DFT results

At the GGA-PBEsol level, V3Sb2 (R-3m) shows a volume of 17 Å³/atom.
At the RPBE level, a 2D sheet of FePTe3 (C2/m) (2 layers) (remark: doubtful) shows a work function of 4.5 eV.
According to GGA-PBE, the (100) surface of Sr2HfRuO6 (I4/m) (11.4 Å film) has a magnetic moment of 0.2 μB/atom.
At the GGA-PBEsol level, the (11-20) surface of Al2CTe (R3m) (7.2 Å film) shows an electron affinity of 3.9 eV.
In the lab, TiO2 (rutile, P42/mnm) shows a mean surface energy of 2.2 J/m² (surface enthalpy). At the DFT-LDA level, alpha-PbO2-type titanium(IV) oxide(001) (4.9 Å film) (remark: doubtful: it includes the strain energy of another functional's geometry) shows a surface energy of 1.3 J/m2.
At the GGA-PBE level, Hf2Pd(110) (I4/mmm) (9.2 Å film) (remark: doubtful: it includes the strain energy of another functional's geometry) shows a surface energy of 1.9 J/m2.
At the HSE level, Te-site As (AsTe) (site 5 of 6) in ordered Mg0.5Zn0.5Te (P3m1) (5.56% As) shows a calculated widest gap near the Fermi level of 2.189 eV and a calculated gap between filled and empty levels of 0.000 eV.
According to r²SCAN, C-site P (PC) in ordered Hf0.5Ti0.5C (R-3m) (1 in 14) has a density of states within about 0.4 eV of the Fermi level of 0.150 states/eV per atom.
According to DFT-LDA, S-site Sb (SbS) (site 1 of 3) in MoTiS3Te (P3m1) (8.33% Sb) has a density of states within about 0.4 eV of the Fermi level of 0.644 states/eV per atom, a net spin moment of the cell of 0.001 μB and a largest spin moment on one atom of 0.000 μB.
According to DFT-LDA, Al3AsSb2(010) (Imm2) (19.0 Å film) has an electron affinity of 4.6 eV.
As measured, BaZrO3 (cubic perovskite, Pm-3m) has a band gap of 4.76 eV (UV-visible transmittance). At the HSE03 level, barium zirconium oxide (I4/mcm) shows a calculated band gap of 4.4 eV.
According to HSE, a neutral vacancy on the Se sublattice (VSe) in a sheet of MnP2GeSe6 (30-atom cell) has a calculated widest gap near the Fermi level of 1.712 eV, a calculated gap between filled and empty levels of 1.712 eV, a net spin moment of the cell of 15 μB and a largest spin moment on one atom of 4.428 μB.